DFT results

| Formula | Space group | Theory | Heat of formation [eV per atom] | measured |
|---|---|---|---|---|
| NbO3Sc | Pca21 | r2SCAN+rVV10 | -3.3 | - |
| CoMg2Se3 | P4/nmm | r2SCAN+rVV10 | -1.0 | - |
| Cr3Ni3V | P21/m | r2SCAN | 0.0 | - |
| Lu3Cu8O16 | P-4 | r2SCAN+U | -1.5 | - |
| AlRu3Sb4 | P-4n2 | r2SCAN+rVV10 | 0.0 | - |
| nickel orthotellurate | Pnnm | r2SCAN+U | -1.1 | Ni3TeO6 (R3): formation enthalpy = -1265 kJ/mol (powder, 298 K, transpiration vapour pressure) |
| HfO5Ti2 | Cc | r2SCAN+U | -3.4 | - |
| O5Pt4 | P42/m | r2SCAN | -0.5 | - |